{"formula": "F6NiPt", "sg": "R-3", "case": "ε_biax = +1.5% in the (10-10) plane", "xc": "B1WC", "calculated band gap [eV]": 3.64}
{"formula": "wurtzite ZnS", "sg": "P63mc", "case": "+2.25% shear strain between [0001] and [11-20]", "xc": "DD-r²SCANH", "calculated band gap [eV]": 3.88, "experiment": "unstrained ZnS (2H, P63mc): band gap = 3.91 eV (2 K, gap at Gamma)"}
{"formula": "TaVN2", "sg": "P31m", "case": "on the lattice of TaNbN2", "xc": "HSE06", "remark": "doubtful", "calculated band gap [eV]": 0.34}
{"formula": "V3Cu", "sg": "Cmmm", "case": "on the lattice of V3Pd", "xc": "PBEsol", "room-temperature resistivity [μΩ-cm]": 40.2}
{"formula": "AgGaO5S", "sg": "C2/c", "xc": "r²SCAN+D3(BJ)-ATM", "remark": "doubtful: it includes the strain energy of another functional's geometry", "E_f [eV/atom]": -1.40}
{"formula": "Lu2Sc4TaO12", "sg": "P1", "xc": "HSE06", "calculated band gap [eV]": 0.00}
{"formula": "Sc2O3", "sg": "C2/m", "xc": "HSE06", "calculated band gap [eV]": 5.54, "experiment": "Sc2O3 (Ia-3): band gap = 6.3 eV"}
{"formula": "CdHg2S2SeTeZn", "sg": "Pm", "xc": "PBEsol", "compression modulus [GPa]": 54}
{"formula": "In2MgSr3", "sg": "P4/mmm", "xc": "PET-OMat-S (machine-learned potential)", "volume per atom [Å³ per atom]": 34.8}
{"formula": "AuBa2CaSr", "sg": "P4/mmm", "xc": "r2SCAN", "ρλ along the c-axis [10⁻¹⁶ Ω m²]": 36.57}
{"formula": "GaHfSe", "sg": "P4/nmm", "xc": "PBEsol", "volume per atom [Å³ per atom]": 18.3}
{"formula": "MgOsO4", "sg": "Pnc2", "xc": "PBEsol", "remark": "without LO-TO splitting", "highest-frequency Γ mode without LO–TO splitting [cm^-1]": 767}
{"formula": "Ba2LaO6Ru", "sg": "R-3", "case": "ε_biax = -1.5% in the (0001) plane", "xc": "PBEsol", "remark": "not the ground state", "volume per atom [Å³ per atom]": 15.2, "experiment": "unstrained Ba2LaO6Ru (P-1): volume = 15.59 Å³/atom (diffraction)"}
{"formula": "Cs2TaOI4Br", "sg": "I4mm", "xc": "LDA", "effective mass of electrons [m_e]": 0.84}
{"formula": "As2Co2Zr", "sg": "I4/mmm", "xc": "HSE06", "calculated band gap [eV]": 0.00}
{"formula": "YGaAlN3", "sg": "P63mc", "xc": "PET-MAD-S 1.6 (machine-learned potential)", "remark": "without LO-TO splitting", "highest-frequency Γ mode without LO–TO splitting [cm^-1]": 773}
{"formula": "AlCu7", "sg": "P-6m2", "xc": "LDA", "remark": "doubtful: it includes the strain energy of another functional's geometry", "E_f [eV/atom]": -0.10}
{"formula": "BaRaPdO3", "sg": "C2/c", "xc": "r²SCAN+rVV10", "volume per atom [Å³ per atom]": 17.9}
{"formula": "BN4PSi", "sg": "R3", "xc": "MACE-MPA-0 (machine-learned potential)", "volume per atom [Å³ per atom]": 12.0}
{"formula": "hexagonal BaBr2", "sg": "P-62m", "case": "-3% uniaxial strain along [1-100]", "xc": "rSCAN", "calculated minimum direct band gap [eV]": 4.306}
{"formula": "AsHf", "sg": "P4/nmm", "xc": "r2SCAN", "remark": "doubtful", "softest optical mode frequency at q = 0 (negative if unstable) [cm^-1]": 35.61}
{"formula": "Al2As2InP", "sg": "Imm2", "case": "under 1 GPa", "xc": "HSE06", "calculated minimum direct band gap [eV]": 2.497}
{"formula": "KAsF4", "sg": "C2", "xc": "LDA", "average ε∞": 2.236, "isotropically averaged refractive index n(λ → ∞)": 1.495}
{"formula": "O6SbScSr2", "sg": "I4/m", "case": "(110) biaxial strain, ε∥ = +1.6%, ε⊥ = 0", "xc": "DD-r²SCANH", "calculated minimum direct band gap [eV]": 6.568}